Calculated properties

At the r²SCAN+U level, the (210) surface of spinel magnesium cobaltite (NM calculation) (remark: may be polar) shows a surface energy of 2.54 J/m2.
At the DFT (r2SCAN) level, the (100) surface of ScMn4Al8 (space group #139) shows a surface energy of 1.59 J/m2.
At the DFT (r2SCAN) level, Ag2MgGeO4 (space group Pc) (no spin) shows a formation energy of -1.49 eV per atom.
At the r²SCAN+rVV10 level, the (100) surface of ErBiCl6 (space group #38) shows a surface energy of 0.55 J/m2.
According to r²SCAN+rVV10, the (110) surface of Cu2In2Te3S (space group #5) (remark: may be polar) has a surface energy of 0.62 J/m2.
According to r²SCAN+U, cadmium ferrite (CdFe2O4) has a calculated density of 5.75 g/cm^3 and a decomposition energy ΔE_d (compound minus competing phases) of 15 meV/atom. When CdFe2O4 (Fd-3m) is measured, the density is 5.76 g/cm³ (spinel, X-ray density).
According to DFT (r2SCAN), Y6Al3O (space group #36) has a calculated density of 4.09 g/cm^3, a decomposition energy ΔE_d (compound minus competing phases) of 87 meV/atom, a cohesion energy of 4.69 eV per atom and a DOS(E_F) of 0.68 per eV per atom.
According to AMSET without the carriers' screening of phonons (r²SCAN's bands fitted to HSE06's, with spin-orbit coupling), CsAgCl4 (space group #15) has an electron mobility at 900 K (AMSET) of 0.0 cm²/(V s), an AMSET power factor at 900 K and optimal electron doping of 0.7 μW/(cm K²), an AMSET thermopower at n = 10¹⁹ cm⁻³ and T = 900 K of -568 μV/K, a zT_max (n-type, 900 K, assumed κ_lat) of 0.06, an electron mobility μ_e at 900 K along the second-highest-mobility axis (AMSET) of 0.0 cm²/(V s) and a polar optical phonon scattering rate of electrons in the pure crystal at 900 K of 1321.0 per ps.
At the r²SCAN+U level, Fe2P2O7 (iron(II) pyrophosphate) (space group #14) shows a maximum on-site magnetic moment of 3.44 μB, a net magnetization of 0.00 T and an energy advantage of parallel spin alignment over the best alternative arrangement of -2 meV per magnetic atom.
At the DFT (r2SCAN) level, the (310) surface of ScNb4C4 (space group #87) shows a workfunction of 3.62 eV.
At the Boltzmann equation in the hybrid HSE06 level, alpha-sodium cobalt oxide shows a coherence fraction κ_C/κ_L at 300 K (HSE06, BTE) of 0.44 %, a lattice thermal conductivity anisotropy κ_max/κ_min at 300 K (HSE06) of 3.48, a HSE06 lattice thermal conductivity along the least conductive direction at 300 K of 14.87 W m⁻¹ K⁻¹, a mean fractional phonon linewidth ⟨Γ/ω⟩ at T = 300 K from HSE06 of 0.7 % and an average lattice thermal conductivity at 300 K from the Boltzmann transport equation (HSE06) of 39.48 W m⁻¹ K⁻¹. As measured, it has a thermal conductivity of 37 W/(m K) (in the basal plane, 300 K).
At the r²SCAN+rVV10 level, the (01-11) surface of Ti2Nb3Mo4 (space group P-3m1) shows a surface energy of 3.04 J/m2.
At the DFT (r2SCAN) level, the (12-32) surface of Ca3BiO6 (space group R-3) shows a surface energy of 0.65 J/m2.
According to r²SCAN, with independent particles, cubic perovskite BaMoO3 has a k_film(193 nm) of 0.69, an index of refraction of the film at 193 nm of 2.03 and a thickness for OD 3 at 193 nm of 151 nm.
According to G0W0 from r²SCAN (with r²SCAN's spin-orbit coupling added), Y4Al4O11 (space group #1) has a calculated E_g^dir (G0W0+SOC) of 3.76 eV and a calculated E_g,dir − E_g (G0W0+SOC) of 0.21 eV.
At the DFT (r2SCAN) level, Zr3TlN (space group Cmcm) shows a calculated density of 8.75 g/cm^3, a decomposition energy ΔE_d (compound minus competing phases) of -51 meV/atom, a cohesion energy of 5.76 eV per atom and a DOS(E_F) of 0.47 per eV per atom.